Calculated properties

Q: What does HSE give for Cs2GeTe3 [C2/m]?
A: The theoretical E_gap is 1.46 eV.

Q: What does HSE06+D3 give for ScSbTe3 [Pnma, no. 62]?
A: The theoretical E_gap is 1.07 eV.

Q: What does HSE give for the potassium bismuth telluride K8Bi2Te [Immm, no. 71]?
A: The theoretical E_gap is 0.67 eV.

Task: estimate the r²SCAN result for the lutetium cobalt germanide Lu2CoGe6 [Amm2, no. 38].
Answer: theoretical E_gap 0.00 eV

Task: estimate the DD-r2SCANH with spin-orbit coupling result for BaTe4O9 [C2/c, no. 15].
Answer: theoretical E_gap 5.18 eV

Q: What does HSE give for Cs3BAs2 [C2/c, no. 15]?
A: The theoretical E_gap is 2.15 eV.
As measured, Cs3BAs2 (monoclinic) has a band gap of 1.8 eV (single crystal).

Q: What does HSEsol give for TmGaO3 [Pnma] (remark: 4f levels left out)?
A: The theoretical E_gap is 6.05 eV.

Task: estimate the DD-r2SCANH with spin-orbit coupling result for Ba3Ti3O12B2 [P-62m, no. 189].
Answer: theoretical E_gap 4.49 eV

Task: estimate the HSE result for SnHfSi4O12 [C2/c, no. 15].
Answer: theoretical E_gap 5.69 eV

Q: What does HSE give for Ag2GeO3 [Cmc2_1, no. 36]?
A: The theoretical E_gap is 1.50 eV.
When Ag2GeO3 (phase not stated) is measured, the band gap is 1.8 eV.

Task: estimate the HSE result for K3NbO8 [I-42m, no. 121].
Answer: theoretical E_gap 4.63 eV

Q: What does r²SCAN give for the magnesium zinc nitride MgZn2N2 [P-3m1, no. 164]?
A: The theoretical E_gap is 0.69 eV.

Task: estimate the HSE result for Sr2SnS4 [Ama2].
Answer: theoretical E_gap 3.65 eV

Task: estimate the HSEsol result for GaAlSb2 [P-4m2].
Answer: theoretical E_gap 1.06 eV

Task: estimate the GGA-PBEsol result for the hafnium platinum germanide HfPtGe [Pnma, no. 62].
Answer: theoretical E_gap 0.00 eV

Q: What does HSE give for Tl2O3 [Ia-3]?
A: The theoretical E_gap is 0.26 eV.
When it is measured, the band gap is 1.6 eV (avicennite).

Task: estimate the DD-RSH-CAM with spin-orbit coupling result for the gallium arsenide GaAs.
Answer: theoretical E_gap 1.42 eV
Experimentally, it has a band gap of 1.42 eV (zincblende, 297 K, earlier measurement quoted from literature).

Task: estimate the HSE result for Ba5Bi3F [Pnma].
Answer: theoretical E_gap 1.32 eV

Task: estimate the HSE result for the cesium potassium tin telluride CsK2SnTe3 [P2_1/c, no. 14].
Answer: theoretical E_gap 1.85 eV

Q: What does TASK give for AlAgSiO4 [R3c, no. 161]?
A: The theoretical E_gap is 4.31 eV.

Task: estimate the r2SCANh result for the magnesium zinc oxide MgZn4O5 [P3m1, no. 156].
Answer: theoretical E_gap 2.36 eV
Experiment gives Mg0.2Zn0.8O (wurtzite, P63mc) a band gap of 3.58 eV (film, 300 K, UV-Vis transmittance and reflectance).

Q: What does HSE give for CdGeP2 chalcopyrite?
A: The theoretical E_gap is 1.75 eV.
In the lab, it shows a band gap of 1.8 eV (0 K).

Q: What does G0W0 with spin-orbit coupling give for the sodium calcium iodide Na2Ca3I8 [R-3m, no. 166]?
A: The theoretical E_gap is 5.83 eV.

Task: estimate the r2SCAN+rVV10 result for the silver cadmium chloride AgCd3Cl8 [C2/m, no. 12].
Answer: theoretical E_gap 0.14 eV

Task: estimate the r²SCAN result for InSiO3 [P-31m].
Answer: theoretical E_gap 2.46 eV

Task: estimate the QSGW result for PbSnTeSe [R3m].
Answer: theoretical E_gap 0.47 eV

Q: What does HSE give for the sodium copper selenide NaCu3Se2 [C2/m, no. 12]?
A: The theoretical E_gap is 0.77 eV.

Task: estimate the r²SCAN result for Mn3Au11 [C2/m].
Answer: theoretical E_gap 0.00 eV

Q: What does rev-vdW-DF2 give for In3Te2Se2 [R-3m, no. 166]?
A: The theoretical E_gap is 0.00 eV.

Task: estimate the DD-r2SCANH with spin-orbit coupling result for SrCu2GeSe4 [Ama2].
Answer: theoretical E_gap 1.68 eV

Task: estimate the r²SCAN result for Ta4Fe4Si7 [I4/mmm].
Answer: theoretical E_gap 0.00 eV

Q: What does r2SCANh give for dolomite-type SrSnB2O6?
A: The theoretical E_gap is 5.64 eV.